Q: What does r2SCAN give for NiHfP (010) (Pnma) (t_film = 7.3 Å)?
A: The E_vac − EF is 4.16 eV.

Task: estimate the r2SCAN result for CrCoP2 (001) (P21/m) (t_film = 11.6 Å) (remark: doubtful: the cells may be in different spin or electronic states, so their differences needn't come from the stated change).
Answer: E_vac − EF 5.33 eV

Task: estimate the r2SCAN+rVV10 result for Al3CuNb2 (10-10) (P63/mmc) (t_film = 13.3 Å).
Answer: E_vac − EF 4.26 eV

Q: What does HSE06 give for the (100) surface of CoPt2Ni (I4/mmm) (5.7 Å film) (remark: doubtful: the cells may be in different spin or electronic states, so their differences needn't come from the stated change)?
A: The E_vac − EF is 4.77 eV.

Q: What does r2SCAN give for the (110) surface of Ti3RuPd4 (P4/mmm) (6.7 Å film)?
A: The E_vac − EF is 4.49 eV.

Task: estimate the HISS result for a sheet of Zr2TiSnTe8 (P2/m) (2 layers) (remark: doubtful).
Answer: E_vac − EF 5.50 eV

Task: estimate the HSE06 result for Ga2PdPtZr2 (11-20) (P-6m2) (t_film = 6.7 Å).
Answer: E_vac − EF 4.55 eV

Q: What does r2SCAN+D3(BJ) give for Ga6ZnCa2 (110) (C2/m) (t_film = 20.1 Å)?
A: The E_vac − EF is 3.26 eV.

Q: What does PBEsol give for Sn2Au2Sb (010) (Cmc21) (t_film = 12.6 Å)?
A: The E_vac − EF is 4.45 eV.

Task: estimate the PBEsol result for a (100)-oriented slab of Rh8V (≈8-Å-thick layer, film plane {110} in the underlying cubic frame, outermost Rh exchanged for Co) (remark: doubtful).
Answer: E_vac − EF 4.53 eV

Task: estimate the PBEsol result for a (001)-oriented slab of InBa4O (film thickness ~9 Å, plane indexed on the ordered lattice, Pb replacing the outermost Ba atoms).
Answer: E_vac − EF 2.38 eV

Task: estimate the r2SCAN result for NbTa2 (10-10) (P-3m1) (t_film = 8.0 Å).
Answer: E_vac − EF 3.87 eV

Q: What does r2SCAN give for NiSrGe3 (100) (I4mm) (t_film = 8.7 Å)?
A: The E_vac − EF is 3.86 eV.

Task: estimate the r2SCAN+D3(BJ) result for Sn6Pd4La (001) (I-42m) (t_film = 10.0 Å).
Answer: E_vac − EF 4.50 eV

Q: What does HSE06 give for the (100) surface of Pt2CuAl (I4/mmm) (8.0 Å film)?
A: The E_vac − EF is 4.83 eV.

Q: What does r2SCAN+D3(BJ) give for a sheet of AgSeO3 (P21/m) (1 layer)?
A: The E_vac − EF is 5.92 eV.

Task: estimate the HSE06 result for Hf2CSb (11-20) (R-3m) (t_film = 6.8 Å).
Answer: E_vac − EF 3.95 eV

Q: What does SCAN+rVV10 give for an As-for-Se substitution (site 4 of 4) in a sheet of Sn2ZrS2Se4 (substitution level 1/12) (remark: doubtful)?
A: The E_vac − EF is 6.29 eV.

Task: estimate the r2SCAN result for AgBaSi (001) (P213) (t_film = 6.8 Å).
Answer: E_vac − EF 3.41 eV

Task: estimate the PBEsol result for MnP-type IrSi (010) (t_film = 8.1 Å).
Answer: E_vac − EF 4.97 eV
When IrSi (Pnma) is measured, the work function is 5.08 eV (photoemission in UHV).

Q: What does HSE03 give for Zn4ScLa3 (110) (P4/mmm) (t_film = 12.3 Å)?
A: The E_vac − EF is 3.16 eV.

Task: estimate the HSE06 result for TiZrTe3 (100) (P21/m) (t_film = 13.5 Å) (remark: doubtful: this k-mesh is coarse for a metal).
Answer: E_vac − EF 5.12 eV

Q: What does PBEsol give for the (100) surface of HfNb2Ga2 (P4/mbm) (17.5 Å film)?
A: The E_vac − EF is 4.04 eV.

Q: What does r2SCAN+rVV10 give for Mo8Ta3 (001) (C2/m) (t_film = 11.9 Å)?
A: The E_vac − EF is 3.94 eV.